Simulation summary

According to PBEsol+SOC, V6GeSn5 in P3m1, No. 156 (remark: doubtful) has a net magnetic moment of 0.06 μB per atom.
According to HSE06, ScRuCo2C in P4/mmm, No. 123 has a net magnetic moment of 0.49 μB per atom.
At the HSE12s level, ZnNi2Cu3 in P6/mmm (on the lattice of MgNi2Cu3) shows a net magnetic moment of 0.32 μB per atom.
According to r²SCAN, YFeO3 in R-3c, No. 167 (on the lattice of LaFeO3) has a net magnetic moment of 1.00 μB per atom.
According to HSE06, CsCl-type CoSi in Pm-3m (+0.5% uniaxial strain along [001]) has a net magnetic moment of 0.47 μB per atom.
According to LDA, SrFe2Sb2 in P-3m1, No. 164 (on the lattice of SrMn2Sb2) has a net magnetic moment of 0.84 μB per atom.
At the GGA-PBEsol level, PdNiCl6 in R-3, No. 148 (remark: not the ground state) shows a net magnetic moment of 0.25 μB per atom.
According to TASK, MnFe3Co2Ni2 in C222 has a net magnetic moment of 2.12 μB per atom.
According to TASK, CoGa2Se4 in I-42m, No. 121 (+0.75% biaxial strain in the (001) plane) has a net magnetic moment of 0.00 μB per atom.
At the optB88-vdW level, CrFeB2 in Amm2 shows a net magnetic moment of 0.55 μB per atom.
At the PBEsol+SOC level, antiperovskite Mn4N in Pm-3m, No. 221 (at 6 GPa) shows a net magnetic moment of 2.13 μB per atom. Measurements on Mn4N (Pm-3m) at ambient pressure find a saturation moment per atom of 0.24 μB (net moment per unit cell of Mn4N).
At the rev-vdW-DF2+SOC level, Co3AsTe4 in I-42m, No. 121 shows a net magnetic moment of 0.51 μB per atom.
According to HSE06, NbMoSe3Te in P3m1, No. 156 has a net magnetic moment of 0.16 μB per atom.
According to revTPSS, AuFe2Zn in P4/mmm, No. 123 has a net magnetic moment of 1.31 μB per atom.
At the rVV10 level, NiC2N2SeS in Cm, No. 8 shows a net magnetic moment of 0.29 μB per atom.
At the r²SCAN-L level, MnCo2Al in Fm-3m (+1.6% biaxial strain in the (001) plane, other dimensions held) shows a net magnetic moment of 1.02 μB per atom. As measured, unstrained MnCo2Al (Fm-3m) has a saturation moment per atom of 1.018 μB.